Simulation summary

Task: estimate the r2SCAN result for Cu₂NiSn (R3m) (under an applied pressure of 10 GPa).
Answer: V/N 12.7 Å³ per atom
Measurements on Cu2NiSn (Fm-3m) at ambient pressure find a volume of 13.26 Å³/atom (diffraction).

Q: What does HSE12s give for carbon tetrabromide (CBr₄) (C2/c) (under an applied pressure of 8 GPa)?
A: The computed Eg (direct) is 3.886 eV.

Q: What does r2SCAN give for MgCd4S3Te2 (R3m) (+3% uniaxial strain along [0001])?
A: The V/N is 29.1 Å³ per atom.

Q: What does HSE06 give for SrFe₂S₆ (P3̄1m)?
A: The computed energy gap is 0.00 eV.

Task: estimate the r2SCAN result for Tm₃PbB (Pm3̄m) (lattice parameters set to Tm₃PbC values).
Answer: net magnetic moment μ 1.11 μB per atom

Task: estimate the LDA result for Hf₂FeIn (P4/mmm) (remark: doubtful: it relaxed to a cell whose proportions differ from the given one's by over 8%).
Answer: reflectance at 589 nm 50.02 %, refractive index at a wavelength of 589 nm 3.591, extinction coefficient at 589 nm 2.768, refractive index at a wavelength of 193 nm 1.517 and extinction coefficient at 193 nm 2.260

Q: What does rev-vdW-DF2 give for Ta₂PdS₆ (C2/m) (biaxial ε∥ = +1.5%, (001) plane)?
A: The DOS within ~0.2 eV of EF is 0.106 states/eV per atom.

Task: estimate the HSE06 result for Pd₃S (Cmcm) (under uniaxial strain of -3% in the [100] direction).
Answer: DOS within ~0.2 eV of EF 0.188 states/eV per atom, ΔE vs. the undeformed cell 6.424 meV per atom and uniaxial tensile stress (negative in compression) -4.606 GPa